Calculated properties

compound, symmetry, theory, B_0 [GPa], lab value
Ca2CuNi2, "Cmce, no. 64", r2SCAN+rVV10, 73, -
AgInMg2Te4, "Pmn2_1, no. 31", r2SCAN+rVV10, 41, -
AgHfRbTe3, "P2_1/m, no. 11", r2SCAN+rVV10, 28, -
CrMn3O16P4, "P-1, no. 2", r2SCAN+U, 100, -
CaO6PtTe, "P312, no. 149", r2SCAN meta-GGA, 115, -
Y2AuGa3, P3m1, GGA-PBEsol, 88, -
CrTe4Ti, "C2/m, no. 12", r2SCAN meta-GGA, 25, -
Zr2Zn3Al, Pmm2, r2SCAN meta-GGA, 116, -
MgP2, "C2/m, no. 12", r2SCAN+rVV10, 48, -
O5PaV, "C2/c, no. 15", r2SCAN+U, 33, -
Ca3MgO8Si2, "Pmc2_1, no. 26", r2SCAN+U, 103, -
Nb3Bi, Pm-3n, r2SCAN+rVV10, 173, -
Sr3Ge2As4, P21/c, r2SCAN+rVV10, 49, -
Ba2Si5N8, Pmn21, r2SCAN meta-GGA, 174, -
K3Tl3Bi2, Cmcm, r2SCAN meta-GGA, 11, -
Y6Al3O, Cmc21, r2SCAN meta-GGA, 59, -
BTaW, "P4/mbm, no. 127", r2SCAN meta-GGA, 295, -
alpha-MoSi2, "I4/mmm, no. 139", r2SCAN meta-GGA, 220, "bulk modulus = 188.7 GPa (tetragonal, 298 K, sample density 5.966 g/cm3, about 95% dense)"
BaOSeZn, "Cmcm, no. 63", r2SCAN meta-GGA, 59, -
La5Zn2O2, Ima2, r2SCAN+rVV10, 59, -
Ag2Ga2STe3, "C2, no. 5", r2SCAN+rVV10, 49, -
Mn3NbNi12, "P4/mmm, no. 123", r2SCAN meta-GGA, 192, -
CrHgO6Te, "P312, no. 149", r2SCAN meta-GGA, 121, -
α-quartz-type FePO4, P3121, r2SCAN meta-GGA, 25, bulk modulus = 24.2 GPa (high-pressure neutron powder diffraction)